Computed values

| compound | space group | system | expt. | method | remark | result |
|---|---|---|---|---|---|---|
| alpha-WO3 | P4/nmm | biaxially strained by -1.5% in the (110) plane | unstrained WO3 (P21/c): band gap 2.7 eV | GW (G0W0 from PBE) | - | calculated band gap 1.12 eV |
| SnSi3C4 | P-43m | - | - | PBEsol | - | length of lattice vector a 4.523 Å; D_calc 4.505 g/cm3; average nearest-neighbor distance ⟨dNN⟩ 1.939 Å; min. Si–1NN distance 1.915 Å; maximum distance from Si to its first-shell neighbors 1.915 Å |
| ZrPtS3Se | - | 2D sheet | - | PBE | - | average nearest-neighbor distance ⟨dNN⟩ 2.455 Å; out-of-plane distance between the outermost atoms 3.127 Å; length of lattice vector a 3.653 Å; lattice constant b 6.051 Å; Zr-site bond length averaged over the 6 nearest neighbours 2.598 Å |
| monoclinic CrPtSe4 | P2/m | - | - | LDA | - | average DOS within approximately ±0.2 eV of the Fermi level 0.451 states/eV per atom; spin polarisation in the vicinity of the Fermi level 36.98 %; largest single-site spin moment (m_max) 2.500 Bohr magnetons |
| orthorhombic InNa3Se2 | Pmmm | - | - | PET-OMAD-S (machine-learned potential) | - | cell volume per atom 31.4 Å³/atom |
| WMoP2I2 | Pmc21 | -1.5% biaxial strain in the (010) plane | - | r2SCAN+D3(BJ) | - | length of lattice vector a 3.382 Å; lattice constant b 12.78 Å; unit cell dimension c 6.089 Å; D_calc 7.516 g/cm3; average nearest-neighbor distance ⟨dNN⟩ 2.519 Å; min. P–1NN distance 2.409 Å |
| TaSe2 | - | 2D sheet, uniaxial strain εyy = -2%, y in-plane and ⊥ shortest lattice vector | - | PBE | - | lowest Γ-point phonon frequency excluding acoustic modes (imaginary reported as negative) 132.0 cm⁻¹ |
| tetragonal InGaPAs | P-4m2 | biaxially strained by -0.75% in the (001) plane | - | LAK | - | direction-averaged hole mass mh (harmonic mean) 0.162 m₀; energy difference ΔE with respect to the unstrained lattice 1.036 meV/atom; mean biaxial stress (tension positive) -0.656 GPa |
| trigonal HgZnSSe | P3m1 | (10-10) biaxial strain, ε∥ = -3.6%, ε⊥ = 0 | - | PBEsol | - | energy difference ΔE with respect to the unstrained lattice 27.74 meV/atom; mean biaxial stress (tension positive) -4.503 GPa |
| trigonal K2PdC2 | P-3m1 | uniaxial strain ε = +1.2% along [0001] | - | PET-MAD-S 1.6 (machine-learned potential) | - | lowest Γ-point phonon frequency excluding acoustic modes (imaginary reported as negative) 63.97 cm⁻¹ |
| orthorhombic B2NP | Pmm2 | - | - | HSE06 | - | calculated direct band gap 1.878 eV |
| tetragonal SrPbZrHfO6 | I-4 | - | - | PBEsol | doubtful | electron effective mass m* 0.48 m₀ |
| rhombohedral InAlO3 | R32 | uniaxial strain ε = +0.75% along [1-100] | - | PBEsol | - | energy difference ΔE with respect to the unstrained lattice 0.417 meV/atom; σ (uniaxial, tension positive) 1.884 GPa |
| C5Si7 | P3m1 | - | - | PBE+D3(BJ) | - | calculated band gap 0.00 eV |
| rhombohedral ScInAl2O6 | R3 | - | - | WC | - | calculated direct band gap 3.746 eV |
| orthorhombic ZrSi | Cmmm | - | - | PW91 | - | average DOS within approximately ±0.2 eV of the Fermi level 0.451 states/eV per atom |
| Pt3NiAl4 | R3 | +1% biaxial strain in the (0001) plane | - | EAM (force field) | - | cell volume per atom 14.9 Å³/atom |
| monoclinic CdSbS2Br | C2/m | +3% [100] uniaxial strain, lateral dimensions fixed | - | HSE06@PBE | - | calculated band gap 2.27 eV |
| orthorhombic TaNbS5 | Amm2 | - | - | PW91 | doubtful: it includes the strain energy of another functional's geometry | formation energy per atom -0.64 eV/atom |
| tetragonal Li2PtF6 | P4_2/mnm | biaxially strained by +3% in the (001) plane | - | PBE | - | energy difference ΔE with respect to the unstrained lattice 5.974 meV/atom; mean biaxial stress (tension positive) 2.590 GPa |
| Zr2SSe2Te | - | 2D sheet, biaxial in-plane strain ε = -1% | - | WC | - | energy difference ΔE with respect to the unstrained lattice 2.272 meV/atom; mean in-plane 2D stress (positive = tensile) -0.762 N/m |
| rutile (TiO2) | - | biaxially strained by +0.75% in the (001) plane | - | SevenNet-l3i5 (machine-learned potential) | - | energy difference ΔE with respect to the unstrained lattice 1.181 meV/atom; mean biaxial stress (tension positive) 2.334 GPa |
| orthorhombic Pb2GeSiO8 | Pmmm | - | - | r2SCAN+rVV10 | - | calculated band gap 0.00 eV |
| tetragonal TiNbN2 | P4/mmm | uniaxial strain ε = +0.5% along [001] | - | PBEsol | - | average DOS within approximately ±0.2 eV of the Fermi level 0.432 states/eV per atom; average band velocity magnitude at EF 8.395 10⁵ m/s; energy difference ΔE with respect to the unstrained lattice 0.409 meV/atom; σ (uniaxial, tension positive) 3.373 GPa |
| 2H-WSe2 | - | - | static permittivity 16 (in the basal plane) | PBE+D3(BJ) | - | static dielectric constant ε0 13.3 |
| Ni | Fm-3m | - | bulk modulus 176 GPa (fcc, commercial purity) | RPBE | - | bulk elastic modulus 182 GPa |
| monoclinic Mo2SeTe3 | Pm | - | - | r2SCAN+D3(BJ) | - | length of lattice vector a 6.234 Å; lattice constant b 3.433 Å; unit cell dimension c 13.79 Å; D_calc 7.371 g/cm3; average nearest-neighbor distance ⟨dNN⟩ 2.663 Å; lattice angle β of the conventional cell 93.72 deg |
| trigonal TaPbS3Te | P3m1 | under 0.5 GPa | - | r2SCAN+D3(BJ) | - | length of lattice vector a 3.435 Å; unit cell dimension c 14.20 Å; D_calc 7.001 g/cm3; average nearest-neighbor distance ⟨dNN⟩ 2.683 Å; Pb-site bond length averaged over the 3 nearest neighbours 2.617 Å |
| cubic CsRbO | F-43m | - | - | PBEsol | - | stiffness matrix element C44 0.41 GPa |
| HfZrO2 | P321 | - | - | LAK | - | average DOS within approximately ±0.4 eV of the Fermi level 0.022 states/eV per atom |
| hcp Rh | P63/mmc | +0.5% uniaxial strain along [0001] | unstrained Rh (Fm-3m): volume 13.75 Å³/atom (diffraction) | PBE | - | cell volume per atom 14.1 Å³/atom |
| Ti2InN | P63/mmc | -1.5% uniaxial strain along [0001] | - | PBEsol | - | average DOS within approximately ±0.2 eV of the Fermi level 0.559 states/eV per atom |